defect chalcopyrite ZnGa2Se4 (I-4) / revPBE / calculated smallest direct band-gap energy E_g,dir: 1.41 eV; vs experiment: band gap 2.2 eV (defect chalcopyrite, 298 K, approximate)
Tl2TeI6 (P21/c) / r²SCAN0 / calculated smallest direct band-gap energy E_g,dir: 3.15 eV; vs experiment: optical gap 1.47 eV (optical)
strontium hydroxide (Sr(OH)₂) (No. 62) / B3LYP / calculated smallest direct band-gap energy E_g,dir: 6.12 eV
ZrGeTe₄ (No. 36), using the r2SCAN-rVV10 relaxed structure / CAM-B3LYP / calculated smallest direct band-gap energy E_g,dir: 3.23 eV
RbBiGeS₄ (No. 14), using the r2SCAN-rVV10 relaxed structure / G0W0 from HSE06 / calculated smallest direct band-gap energy E_g,dir: 3.25 eV
barite-type barium chromate, at the r2SCAN geometry / DD-RSH-CAM with spin-orbit coupling / calculated smallest direct band-gap energy E_g,dir: 6.32 eV; vs experiment: optical gap 2.63 eV (at an unstated temperature)
rutile tin dioxide, at the r2SCAN geometry / DD-RSH-CAM with spin-orbit coupling / calculated smallest direct band-gap energy E_g,dir: 4.14 eV; vs experiment: band gap 3.6 eV (tetragonal)
monazite-type strontium selenate, at the r2SCAN geometry / G0W0 from HSE06 / calculated smallest direct band-gap energy E_g,dir: 7.86 eV